We ran HSE06 on BN (boron nitride) (P$\bar{6}$m2) (remark: doubtful: the step to a band edge, which was taken from another method's bands, may not hold here) and found that its calculated bandgap is 5.70 eV. Experiment gives it an optical gap of 6.04 eV (deep-UV cryogenic micro-photoluminescence of the exciton).

We ran MACE-MPA-0 (machine-learned potential) on ordered Ga$_{0.2}$Al$_{0.8}$As (Imm2) and found that its lowest optical phonon frequency at Γ (imaginary shown as negative) is 67.65 cm^-1.

We ran PBEsol on a Ta$_4$ZrC$_5$(100) slab (C2/m) (film thickness 4.6 Å) and found that its calculated bandgap is 0.00 eV.

When a Sn atom occupying a Hf lattice site (Sn$_{Hf}$) in HfC (hafnium(IV) carbide) (P6$_3$/mmc) (1/16 substitution) is calculated with LDA, the density of states within about 0.4 eV of the Fermi energy is 0.104 states/eV per atom.

When a (110)-oriented film of ZnPdZr$_2$ (≈10 Å thick, Pd → Co substitution at the outermost Pd sites) is calculated with PBE, the work function φ is 3.67 eV.

When a VNb$_2$ScB$_4$(010) slab (Amm2) (film thickness 5.0 Å) is calculated with r2SCAN, the work function φ is 3.84 eV.

We ran PBE on a CrPtSb$_2$(10$\bar{1}$0) slab (P$\bar{3}$m1) (film thickness 14.3 Å) and found that its magnetic moment per atom is 0.82 μB/atom.

We ran PBE on the (001) surface of reidite (ZrSiO4) (I41/a) (10.6 Å film) and found that its surface energy σ is 0.87 J/m².